Computed values

Crystal	Symmetry	System	Method	Remark	Result	experimental value
Ca-Au compound CaAu5	F-43m, no. 216	neutral O interstitial, Ca-rich limit, 24-atom supercell	PBEsol	-	defect formation enthalpy ΔHf -0.32 eV	-
A15 SiV3	-	neutral vacancy on the Si sublattice, Si-rich limit, 32-atom supercell	PET-MAD-S 1.6 (machine-learned potential)	-	defect formation enthalpy ΔHf 4.82 eV	-
3R-MoSe2	R3m	sheet, 4 layers	PBE+D3(BJ)	-	hole conductivity effective mass (directional harmonic mean) 0.878 m0	-
γ-Y2Si2O7	P21/c	-	PBEsol	-	cell volume per atom 12.8 Å^3/atom	Y2Si2O7 (C2/m): volume = 12.92 Å³/atom (280 K, diffraction)
hexagonal In2S4Zn	P6_3mc, no. 186	-	r²SCAN+D3(BJ)	-	theoretical band gap Eg 0.56 eV	band gap = 2.4 eV (hexagonal, powder, UV-vis diffuse reflectance)
InAlAs2	Cm	-	PBEsol	-	formation energy per atom -0.30 eV per atom	-
lead bromide (PbBr2)	P6_3mc, no. 186	neutral antisite Br on the Pb sublattice, supercell of 24 atoms	rev-vdW-DF2	-	mean outward displacement of first-shell atoms from the defect site 0.045 Å; maximum change in position of a host atom 0.077 Å	-
CdHgPbSe6Zn3	Cm, no. 8	-	PET-MAD-S 1.6 (machine-learned potential)	-	VRH shear modulus G 17.61 GPa; E_VRH 46.46 GPa; Γ-point frequency of the computational cell's topmost phonon branch 226.0 cm⁻¹; VRH Poisson's ratio 0.319; longitudinal sound speed in the polycrystalline material 3.245 km s⁻¹; vt (polycrystal) 1.673 km s⁻¹	-
cadmium mercury sulfide (Cd5HgS6)	P3m1, no. 156	neutral vacancy on the S sublattice (site 1 of 6), 36-atom host supercell, chemical potentials taken from the elemental phases	PET-OMat-S (machine-learned potential)	-	defect formation enthalpy ΔHf 2.77 eV	-
Ga2AlAsSb2	P3m1	Si substituting for Al, 1 in 4	r2SCAN	doubtful	substitutional energy 1.40 eV	-
WC-type NNb	P-6m2, no. 187	Cl substitutional on N, site fraction 1/18	rVV10	-	electronic density of states near the Fermi level (within about 0.4 eV) 0.139 states/eV per atom	-
Ru4GeSi3	R3	-	LDA	-	theoretical widest DOS gap near the Fermi level EF 0.213 eV; theoretical highest occupied to lowest unoccupied eigenvalue gap 0.213 eV	-
strontium hafnium tin oxide (Sr2HfSnO6)	Pmna, no. 53	-	MACE-MPA-0 (machine-learned potential)	-	formation energy per atom -2.97 eV per atom	-
CrTaO4	Cmmm	-	PBEsol	without LO-TO splitting	highest phonon wavenumber at q = 0 (without LO–TO splitting) 771 cm⁻¹	-
vanadium selenide (VSe2)	P-3m1, no. 164	isolated sheet, 2 layers thick	vdW-DF-cx	-	electronic density of states near the Fermi level (within about 0.2 eV) 0.663 states/eV per atom; spin polarization P close to the Fermi level -6.58 %; max. atomic spin moment ms 0.457 Bohr magnetons	-
Ta-Nb-Al compound TaNbAl6	C2/m, no. 12	(010)-oriented surface, 7.7 Å thick film	optB88-vdW	doubtful: it includes the strain energy of another functional's geometry	surface energy 2.04 J/m2	-
pyrite-type NiS2	-	-	r2SCAN	-	electronic density of states near the Fermi level (within about 0.4 eV) 0.745 states/eV per atom	-
Al2AsGaSb2(11-20) surface	P3m1, no. 156	4.3 Å thick film	PBEsol	-	electron affinity χ 3.52 eV	-
CdSeTeZn(11-20) surface	R3m, no. 160	6.4 Å thick film	HSE06	-	theoretical band gap Eg 2.47 eV	-
Ni-Al compound Ni3Al4	C2/m, no. 12	-	PBEsol	without LO-TO splitting	highest phonon wavenumber at q = 0 (without LO–TO splitting) 427 cm⁻¹	-
SSeSn	P2_1/m, no. 11	isolated sheet, 1-layer-thick film	HSE06@PBE	-	electron affinity χ 4.96 eV	-
GeNiPtSi(100) surface	Pmn2_1, no. 31	3.5 Å thick film	PBE	-	electronic density of states near the Fermi level (within about 0.2 eV) 0.632 states/eV per atom	-
CdHgSeTe	R3m, no. 160	-	PBE+D3	doubtful: it includes the strain energy of another functional's geometry	formation energy per atom -0.31 eV per atom	-
Ir-Co-Ga compound IrCo2Ga3	P4/mmm, no. 123	-	PBEsol	-	formation energy per atom -0.35 eV per atom	-
Ge3Si7	Cm	Sb substituting for Ge (site 1 of 3), 1 in 9	PET-OMat-S (machine-learned potential)	-	substitutional energy 0.88 eV	-
Pt3In5Al	P3m1	neutral Al vacancy, 36-atom cell	PBEsol	-	electronic density of states near the Fermi level (within about 0.4 eV) 0.395 states/eV per atom	-
lithium tantalum niobium nitride (Li2TaNbN4)	C2/m, no. 12	(010)-oriented surface, 6.1 Å thick film	WC	-	electron affinity χ 2.73 eV	-
Ga2TeSe	-	sheet	PBEsol	-	formation energy per atom -0.41 eV per atom	-
Ti-Mo-Al compound TiMoAl6	C2/m, no. 12	Zn substitutional on Al (next to 8 Al, 3 Mo and 1 Ti), site fraction 1/18	r2SCAN	-	electronic density of states near the Fermi level (within about 0.4 eV) 0.268 states/eV per atom	-
W2GeSi3	Amm2	(010) surface, 4.6 Å film	PBEsol	-	vacuum work function 4.72 eV	-
Li2ZnSi3	P3m1	(11-20) surface, 6.1 Å film	PBE	-	average nearest-neighbor distance ⟨dNN⟩ 2.501 Å; film thickness measured between the outermost atomic centers 4.466 Å; shortest interatomic distance 2.339 Å	-
Be3ZnO4	Amm2	-	SevenNet-0 (machine-learned potential)	-	formation energy per atom -2.35 eV per atom	-